Simulation summary

Task: estimate the SCAN result for iridium(IV) oxide (P4_2/mnm) (uniaxially strained by +2% along [110], zero transverse strain).
Answer: DOS within ~0.2 eV of EF 0.489 states/eV per atom

Task: estimate the r²SCAN result for Au2KCsF8 (Imm2).
Answer: average volume per atom 17.6 Å³/atom

Q: What does HSE give for Ti2HfGeC4 (P3m1)?
A: The calculated smallest direct gap is 1.714 eV.

Task: estimate the GGA-PBEsol result for Cu2Ru (Cmcm).
Answer: heat of formation 0.28 eV/atom

Task: estimate the SCAN+rVV10 result for Pd3Mo (I4/mmm).
Answer: heat of formation -0.06 eV/atom

Task: estimate the DFT-LDA result for ordered Na1.5Li0.5Se (P-4m2) (remark: without LO-TO splitting).
Answer: highest phonon wavenumber at q = 0 (without LO–TO splitting) 302 cm^-1

Task: estimate the HSE result for Co4S3OCl4 (P3m1) (remark: doubtful: it includes the strain energy of another functional's geometry).
Answer: heat of formation -0.66 eV/atom

Q: What does PET-MAD-S 1.6 (machine-learned potential) give for CuAg2Ca3 (Cmmm)?
A: The shear modulus (VRH average) is 13.67 GPa, the E_VRH is 37.14 GPa, the Hill-averaged Poisson ratio is 0.358, the polycrystalline P-wave velocity is 3.660 km s⁻¹, the shear sound speed (polycrystalline) is 1.719 km s⁻¹ and the θD from elastic constants is 200.0 K.

Q: What does r2SCAN+rVV10 give for Ga4Ni2Y (I4/mmm)?
A: The DOS within ~0.2 eV of EF is 0.481 states/eV per atom.

Q: What does DFT-LDA give for Ti2PtS3Se3 (P3m1) (at the lattice parameters of PtZr2S3Se3)?
A: The calculated smallest direct gap is 0.199 eV.

Task: estimate the HSE result for SnGe5Se5Te (P3m1) (at p = 0.5 GPa).
Answer: lattice constant a 4.007 Å, unit-cell edge length c 21.01 Å, theoretical density 5.707 g cm⁻³, mean nearest-neighbor separation 2.702 Å, distance from selenium to the closest atom in its first coordination shell 2.655 Å and longest Se bond length in the first coordination shell 3.088 Å

Q: What does TM give for Rh5W (P-62m)?
A: The calculated electronic band gap is 0.00 eV.

Task: estimate the GGA-PBEsol result for AgNiLa2 (P4/mmm).
Answer: heat of formation -0.21 eV/atom

Task: estimate the r2SCAN+D3(BJ) result for Au3Cu (Pm-3m) (-1.5% uniaxial strain along [111]).
Answer: average volume per atom 16.0 Å³/atom
When unstrained Au3Cu (Pm-3m) is measured, the volume is 15.76 Å³/atom (diffraction).

Task: estimate the DFT-LDA result for TaHfSi2 (P4/mmm) (at the lattice parameters of HfTaAl2).
Answer: DOS within ~0.2 eV of EF 0.647 states/eV per atom

Task: estimate the PET-OMat-S (machine-learned potential) result for AlIn2PSb2 (Cm) (at p = 4 GPa).
Answer: average volume per atom 28.5 Å³/atom

Task: estimate the GGA-PBEsol result for RuTi3 (Fm-3m).
Answer: DOS within ~0.2 eV of EF 1.657 states/eV per atom, mean magnitude of the group velocity on the Fermi surface 3.058 10⁵ m/s, spin polarization near the Fermi level -6.59 %, shear modulus (VRH average) 44.14 GPa, E_VRH 120.0 GPa and max. atomic spin moment ms 0.541 μB

Task: estimate the DFT-LDA result for Al3Cu2Y (P6/mmm) (applied [0001]–[11-20] shear of +4.5%).
Answer: lowest optical-branch frequency at the BZ center (negative for an imaginary mode) 129.1 cm^-1

Q: What does DFT-LDA give for Pb2MgGe2S5 (R3m) (at the lattice parameters of MgPb2Sn2S5)?
A: The calculated smallest direct gap is 0.895 eV.

Q: What does GGA-PBEsol give for Mn2ErSi2 (I4/mmm)?
A: The DOS within ~0.2 eV of EF is 1.869 states/eV per atom, the spin polarization near the Fermi level is -72.64 % and the max. atomic spin moment ms is 2.568 μB.
As measured, it has an ordered moment of 8.9 μB (for Er, 1.8 K, neutron powder diffraction).

Q: What does MACE-MPA-0 (machine-learned potential) give for YZrPd2Sb2 (P-3m1)?
A: The bulk modulus is 99 GPa.

Task: estimate the rVV10 result for Pd2Te2I3Br (Pm).
Answer: heat of formation -0.50 eV/atom

Q: What does HSE give for PtLaTe (P-6m2)?
A: The bulk modulus is 94 GPa.

Q: What does GGA-PBEsol give for TiCs2Br5I (I4mm) (remark: doubtful)?
A: The ε(0) is 8.9.